Calculated properties

compound; symmetry; system; method; result; experimental value
rutile NbO2; P42/mnm; -; LDA; volume 11.5 Å³/atom; NbO2 (I41/a): volume = 11.72 Å³/atom (diffraction)
tetragonal Ru2CoPtSi8; P4mm; -; MACE-MPA-0 (machine-learned potential); elastic constant C44 61.00 GPa; -
orthorhombic CaMgMnO4; Fmm2; -; PBE; largest spin moment on one atom 2.501 μB; -
ZnGeS2; R-3m; -; PBEsol; density of states within about 0.2 eV of the Fermi level 0.090 states/eV per atom; -
ordered In0.5Ga0.5Se; -; freestanding sheet, biaxial strain ε∥ = +3%; PBEsol; "energy relative to the unstrained cell 13.44 meV/atom; mean in-plane stress, positive in tension 2.134 N/m"; -
trigonal MgCdZnSe3; P3m1; using the MgCdZnS3 cell parameters; PBEsol; "mean distance to the nearest neighbour 2.577 Å; mean distance from the Se site to its 6 nearest neighbours 2.606 Å"; -
trigonal SnHgZnTe3; P3m1; -; HSE06; calculated smallest direct gap 0.944 eV; -
monoclinic Ni3Ag3Sn2; Pm; -; PBEsol; "density 9.098 g/cm³; mean distance to the nearest neighbour 2.500 Å; lattice constant a 6.617 Å; lattice constant b 3.059 Å; lattice constant c 6.661 Å; β of the conventional cell 93.71 °"; -
trigonal InGa2P3; P3m1; (11-20)-plane biaxial strain: -3.6%, cell clamped out of plane; PBE; "mean distance to the nearest neighbour 2.346 Å; shortest distance from Ga to its first shell of neighbours 2.310 Å; longest distance from Ga to its first shell of neighbours 2.383 Å"; -
tetragonal K4PtNiH4; P4/mmm; uniaxial strain ∥ [110]: -3%; PBEsol; "lattice constant a 3.974 Å; lattice constant c 12.05 Å; density 3.618 g/cm³; mean distance to the nearest neighbour 2.068 Å; shortest distance from Ni to its first shell of neighbours 1.565 Å; longest distance from Ni to its first shell of neighbours 1.565 Å"; -
hexagonal GaN; P-6m2; -; GFN1-xTB (tight binding); volume 11.7 Å³/atom; GaN (P63mc): volume = 11.52 Å³/atom (diffraction)
TaNb2N3; Cmcm; Cmcm order with 44% unlike pairs; LDA; calculated band gap 0.00 eV; -